| Crystal | Space group | Case | Method | Remark | Result | experimental value |
|---|---|---|---|---|---|---|
| Fe3NiPd4Al8 | Pm-3m | - | r²SCAN+rVV10 | - | density 6.94 g/cm³; energy above competing phases 18 meV/atom; cohesive energy 4.83 eV/atom; states at Fermi level 0.30 per eV per atom | - |
| tetragonal BiInNb3 | I4/mmm, #139 | - | r²SCAN+rVV10 | - | density 9.86 g/cm³; energy above competing phases 143 meV/atom; cohesive energy 5.05 eV/atom; states at Fermi level 0.71 per eV per atom | - |
| orthorhombic Ag3Sc2Ge3 | Amm2, #38 | - | r²SCAN | - | density 7.20 g/cm³; energy above competing phases 37 meV/atom; cohesive energy 3.95 eV/atom; states at Fermi level 0.39 per eV per atom | - |
| tetragonal Mn4NaN4 | I4/m, #87 | - | r²SCAN | - | shear modulus 52 GPa; Young's modulus 135 GPa | - |
| cubic CoMg2 | Fm-3m, #225 | j: 0.44, double counting: fixed, bands: pbesol, kelvin: 600 | PBEsol+DMFT at 600 K with J = 0.44 eV and a fixed double counting, paramagnetic | - | paramagnet's gap by DMFT 0.0 eV; mass enhancement by DMFT 2.29; electronic heat capacity coefficient γ by DMFT, per formula unit 19.4 mJ/(mol K²); paramagnet's largest lasting local moment along one axis by DMFT 0.63 μB; largest instantaneous local moment along one axis by DMFT 1.24 μB | - |
| orthorhombic Fe4C | Cmmm, #65 | - | r²SCAN | - | volume 11 Å³/atom | - |
| TiW2O7 | Cmmm | - | r²SCAN+U+rVV10 | - | volume 13 Å³/atom | - |
| Fe5Si3 | P4/mmm | (103) surface | r²SCAN | - | surface energy 1.9 J/m2 | - |
| tetragonal AlLiSiSe4 | I-4, #82 | - | HSEsol | - | calculated least direct gap 3.80 eV; calculated band gap with spin-orbit coupling 3.71 eV; density 3.71 g/cm³; energy above competing phases 14 meV/atom | - |
| monoclinic molybdenum triselenide | C2, #5 | - | r²SCAN+rVV10 | - | density 5.80 g/cm³; energy above competing phases 26 meV/atom; cohesive energy 4.07 eV/atom | - |
| rhombohedral TcNiO3 | R-3, #148 | - | r²SCAN+U | - | density 6.51 g/cm³; energy above competing phases 28 meV/atom | - |
| tetragonal MnMo3 | P4/mmm, #123 | (110)-oriented surface | r²SCAN | - | surface energy 2.6 J/m2 | - |
| orthorhombic PtBiO4 | Pna21, #33 | - | r²SCAN+rVV10 | - | volume 12 Å³/atom | - |
| rhombohedral AgMgAc2SbAs2 | R3m, #160 | - | r²SCAN+rVV10 | - | magnetic moment 0.0 μB/atom | - |
| tetragonal Zr2BiO2 | I4/mmm, #139 | (103)-oriented surface | r²SCAN | - | surface energy 0.9 J/m2 | - |
| trigonal Zn5N3 | P-31m, #162 | - | r²SCAN | - | formation energy 0.0 eV/atom | - |
| orthorhombic ZnAg4S3 | Pca21, #29 | - | r²SCAN | - | density 6.11 g/cm³; energy above competing phases 14 meV/atom; cohesive energy 3.05 eV/atom | - |
| monoclinic Mg5Te4S | P21, #4 | - | HSE06 | - | calculated band gap 3.4 eV | - |
| Cs2CdGe4 | Fddd | (001) surface | r²SCAN | - | surface energy 0.1 J/m2 | - |
| tetragonal MoCaSrO5 | I4/mmm, #139 | - | r²SCAN | - | magnetic moment 0.0 μB/atom | - |
| rhombohedral cobalt tetrafluoride | R-3m, #166 | - | r²SCAN+U | the magnetic order is undecided | magnetic moment 0.2 μB/atom | - |
| Au2RuO5 | Cmmm | - | r²SCAN | - | formation energy -0.5 eV/atom | - |
| tetragonal manganese(II) oxide | P4/nmm, #129 | - | r²SCAN+U+rVV10 | - | formation energy -1.7 eV/atom | MnO (manganosite, Fm-3m): formation enthalpy -385.22 kJ/mol (298 K, calorimetry) |
| CsZr3F13 | R-3m | - | r²SCAN+rVV10 | - | volume 15 Å³/atom | - |
| triclinic Ca4TiSi4O14·5H2O | P1, #1 | - | HSE06 | - | calculated band gap 4.0 eV | - |
| monoclinic Cr2Si5O12 | C2, #5 | - | r²SCAN+U | - | largest atomic moment 2.86 μB; magnetisation 0.00 T; lead of parallel spins over the best other order -256 meV per magnetic atom | - |
| cubic Ga2Mn3V3 | Pn-3m, #224 | - | r²SCAN | - | magnetic moment 0.9 μB/atom | - |
| Mn2TcO6 | P-31m | - | r²SCAN | - | formation energy -1.9 eV/atom | - |
| Nb2FeCo | P2/c | - | r²SCAN | - | volume 15 Å³/atom | - |
| tetragonal AlBe2PN4 | I-4, #82 | - | r²SCAN | - | volume 8 Å³/atom | - |
| orthorhombic germanium dioxide | Pnma, #62 | - | HSE06 | - | volume 10 Å³/atom | GeO2 (P42/mnm): volume 9.21 Å³/atom (diffraction) |
| monoclinic CdCuO2 | P21/c, #14 | - | r²SCAN+U | - | formation energy -1.0 eV/atom | - |